Computed values

| Compound | Space group | System | Functional | Remark | Result | measured |
|---|---|---|---|---|---|---|
| Bi2AlCrO6 | No. 14 | - | r2SCAN+U | - | crystallographic density Dx 8.74 g/cm³; decomposition energy ΔEd (compound minus competing phases) 49 meV per atom | - |
| cadmium aluminum selenide | No. 25 | - | DFT (r2SCAN) | - | mean atomic volume 26.2 Å3/atom | CdAl2Se4 (I-4): volume = 25.20 Å³/atom (diffraction) |
| YIn | No. 123 | spin-paired calculation | DFT (r2SCAN) | - | mean atomic volume 26.4 Å3/atom | YIn (Pm-3m): volume = 27.65 Å³/atom (diffraction) |
| cubic Laves phase LaAl2 | Fd-3m | - | DFT (PBE) | - | enthalpy of formation -0.49 eV atom⁻¹ | formation enthalpy = -36.1 kcal/mol, or -0.522 eV/atom (298 K) |
| Tb2Pt3AuGe2 | No. 4 | spin-paired calculation | DFT (PBE) | - | crystallographic density Dx 13.56 g/cm³; N(EF) 0.46 per eV per atom | - |
| Ba5Cu2Sb2Te3 | No. 166 | - | DFT (r2SCAN) | - | crystallographic density Dx 5.51 g/cm³; decomposition energy ΔEd (compound minus competing phases) 28 meV per atom; atomization energy per atom 3.94 eV atom⁻¹ | - |
| zircon-type TmCrO4 | - | double counting: following, kelvin: 600 | PBEsol+DMFT at 600 K, paramagnetic | 4f levels left out; 4f moments left out | paramagnetic bandgap Eg calculated with DMFT 0.0 eV; DFT+DMFT mass enhancement factor 2.2; coefficient of the T-linear electronic heat capacity per formula unit in DMFT 51.6 mJ/(mol K²); maximum single-axis long-lived local moment of the paramagnetic phase from DMFT 0.9 μ_B; maximum root-mean-square z component of the instantaneous local moment in DMFT 1.80 μ_B | - |
| MnSnO3(OH) | Cc | - | a test of r2SCAN+rVV10's magnetic order (no splitting calculated) | - | average altermagnetic splitting ⟨ΔE⟩ from HSE06 0.000 eV | - |
| manganous oxide | No. 119 | - | DFT (r2SCAN) | - | crystallographic density Dx 4.62 g/cm³; atomization energy per atom 4.95 eV atom⁻¹ | MnO (Fm-3m): density = 5.4 g/cm³ (298 K), cohesive energy = 219 kcal/mol (six-coordinate structure) |
| HgThSe2 | No. 166 | - | r2SCAN+rVV10 | - | crystallographic density Dx 7.09 g/cm³; decomposition energy ΔEd (compound minus competing phases) 191 meV per atom; atomization energy per atom 4.46 eV atom⁻¹ | - |
| CsSrTeCl | P4/nmm | - | DFT (r2SCAN) | - | mean atomic volume 39.4 Å3/atom | - |
| Ta3N2S2 | No. 194 | - | r2SCAN+rVV10 | - | mean atomic volume 13.9 Å3/atom | - |